Calculated properties

With HSEsol, we obtain for CsRb2Ag3P2 [R-3m] a V/N of 29 Å3/atom.
Calculations on Pa2Rh2Sn [P4/mbm] with r2SCAN meta-GGA yield a V/N of 21 Å3/atom.
With r2SCAN+rVV10, we obtain for RbS [Immm] a V/N of 36 Å3/atom. Measurements on RbS (R-3m) find a volume of 39.38 Å³/atom (diffraction).
With r2SCAN meta-GGA, we obtain for Na(NH3)H [Cc] a V/N of 10 Å3/atom.
Calculations on CsUS3 [P63/mmc] with r2SCAN+rVV10 yield a V/N of 32 Å3/atom.
With r2SCAN meta-GGA, we obtain for TiVB4 [Pmmm] (ISPIN = 1) a V/N of 8 Å3/atom.
Calculations on CaLaVTcO6 [Pc] with r2SCAN+U yield a V/N of 12 Å3/atom.
Calculations on Ta5O8Cl7 [Cmmm] with r2SCAN meta-GGA yield a V/N of 37 Å3/atom.
With r2SCAN meta-GGA, we obtain for Cr3BC [Cmcm] a V/N of 9 Å3/atom.
Calculations on lithium hexafluoroniobate [C2221] with r2SCAN meta-GGA yield a V/N of 16 Å3/atom.
With r2SCAN+rVV10, we obtain for MgInI4 [P222] a V/N of 43 Å3/atom.
Calculations on Rb4GeO4 [P21/c] with r2SCAN meta-GGA yield a V/N of 21 Å3/atom. Measurements on Rb4GeO4 (P21/c) find a volume of 20.65 Å³/atom (diffraction).
With r2SCAN+rVV10, we obtain for YBiTe3 [P21/m] a V/N of 35 Å3/atom.
With r2SCAN meta-GGA, we obtain for K2ZnTe2 [P-4m2] a V/N of 33 Å3/atom.
With r2SCAN meta-GGA, we obtain for La3Ni8 [P-4m2] a V/N of 16 Å3/atom.
With DFT (PBE), we obtain for Tl3GaCl5 [P-3] a V/N of 34 Å3/atom.
With DFT (PBE), we obtain for ErRh4B4 [P42/nmc] a V/N of 12 Å3/atom. In experiments on it, the volume is 11.48 Å³/atom (diffraction).
With r2SCAN meta-GGA, we obtain for LaAuS2 [R-3m] a V/N of 31 Å3/atom.
With r2SCAN meta-GGA, we obtain for RbGdPt4 [F-43m] a V/N of 20 Å3/atom.
With r2SCAN+rVV10, we obtain for TlCuThTe3 [Cmcm] a V/N of 32 Å3/atom.
Calculations on PbCl4 [P21/m] with DFT (PBE) yield a V/N of 35 Å3/atom. Measurements on PbCl4 (C2/c) find a volume of 30.40 Å³/atom (150 K, diffraction).
Calculations on K2TlFe3O6 [C2] with r2SCAN meta-GGA yield a V/N of 16 Å3/atom.
Calculations on Ba3SrCa2W2O12 [P1] with r2SCAN meta-GGA yield a V/N of 15 Å3/atom.
With r2SCAN meta-GGA, we obtain for Rb2NaBa2BiI4 [P2/m] a V/N of 48 Å3/atom.
With r2SCAN+U, we obtain for Be2CoO3 [Cmc21] a V/N of 8 Å3/atom.
With r2SCAN+rVV10, we obtain for (C3H7ON)(CH4ON2)3 [P-1] a V/N of 9 Å3/atom. Experiment gives it a volume of 9.58 Å³/atom (150 K, diffraction).
Calculations on Co4F15 [P1] with r2SCAN+U yield a V/N of 12 Å3/atom.
Calculations on PdSnF8 [C2] with r2SCAN meta-GGA yield a V/N of 13 Å3/atom.
With r2SCAN meta-GGA, we obtain for Eu2Pt2Cd [Immm] a V/N of 24 Å3/atom.
Calculations on Li3Co2Fe2O8 [C2/m] with r2SCAN+U yield a V/N of 9 Å3/atom.
With r2SCAN meta-GGA, we obtain for Cs4VP2F2 [I4/mmm] a V/N of 36 Å3/atom.
With r2SCAN meta-GGA, we obtain for BaSi6ON8 [Pnnm] a V/N of 12 Å3/atom.